- Y2O2(TeO3) in P21/c: r2SCAN modulus of rigidity 40 GPa, E-modulus 98 GPa
- pyrochlore La2Ir2O7, (111) surface: r2SCAN surface energy 1.13 J m-2
- TaTe4 in P4/mcc: r2SCAN computed bandgap 0.00 eV; vs expt.: band gap = 0 eV (metallic, no gap)
- Sr7Mn4O15 in No. 14: r2SCAN mass density 5.26 g cm⁻³, cohesive energy per atom 5.37 eV atom⁻¹
- Cu2Al2Te3Se in No. 5: r2SCAN+rVV10 magnetic moment per atom 0.00 Bohr magnetons per atom
- Sb8Se9S3 in No. 2, interstitial copper: the study of a defect (r2SCAN+rVV10, against HSE06's band edges) E_form (mid-gap Fermi level, growth conditions favoring the defect) 0.40 eV, formation energy of the interstitial with the Fermi level at midgap, referenced to the pure element 0.15 eV
- CsTaN2 in No. 122, (100) surface: r2SCAN+rVV10 ionization energy 3.06 eV
- Hf7ZrO16 in No. 1: r2SCAN0 computed bandgap 6.78 eV
- Al2SbAs in No. 122: r2SCAN high-frequency dielectric constant ε∞ (r2SCAN) 9.40
- Fe5Ni3 in Cmmm: r2SCAN elongation of the equilibrium crystal shape 1.01, degree of flatness of the equilibrium particle shape 1.01, surface area fraction of the dominant form on the equilibrium crystal shape 36 %, mean surface energy of the equilibrium morphology 2.437 J m-2, energy of formation of a 5 nm nanocrystal 0.169 eV atom⁻¹, Wulff crystal sphericity 0.96
- SrPdGa3 in No. 63, (111) surface: r2SCAN WF 2.72 eV
- Y2Ir3Ge5 in No. 72: r2SCAN formation energy per atom -0.78 eV atom⁻¹
- Ga2Si2O7 in No. 14: r2SCAN+rVV10 electron effective mass m* 0.41 m₀
- HoGaO3 in No. 62, (121) surface: PBEsol (remark: 4f levels left out) ionization energy 6.41 eV
- Ti5CuSb3 in No. 193, (10-10) surface: r2SCAN meta-GGA (r2SCAN) adsorption energy for *Cl -2.502 eV
- Ti5In2C3 in R-3m: r2SCAN modulus of rigidity 116 GPa, E-modulus 277 GPa
- Zr6ZnGa in No. 200, (211) surface: r2SCAN surface energy 1.73 J m-2
- BaIBr (barium bromoiodide) in No. 62, (011) surface: r2SCAN+rVV10 surface energy 0.37 J m-2
- AcCu3 in P63/mmc, (21-30) surface: r2SCAN WF 3.12 eV
- Mg4Rh7Ge6 in No. 229: r2SCAN formation energy per atom -0.59 eV atom⁻¹
- B2 MnZn: r2SCAN mass density 7.07 g cm⁻³, energy above the lowest-energy combination of other phases -10 meV atom⁻¹, cohesive energy per atom 2.46 eV atom⁻¹, DOS(EF) 0.37 per eV per atom
- Ti7Bi in No. 65, no spin: r2SCAN+rVV10 cell volume per atom 17.9 Å^3/atom
- SrPdAl6 in No. 123, (102) surface: r2SCAN (remark: on (102), next to Al and Sr) energy barrier for H2 dissociation from the molecularly adsorbed state (r²SCAN) 0.31 eV, energy barrier for dissociating gaseous H2 on the surface (r²SCAN) 0.22 eV, adsorption energy ΔE_ads of H2 dissociated into neighboring fragments, calculated with r2SCAN -0.66 eV, TS energy for H2 bond scission calculated with the r2SCAN meta-GGA 0.22 eV
- Sr2YSbO6 in No. 14: r2SCAN cell volume per atom 14.1 Å^3/atom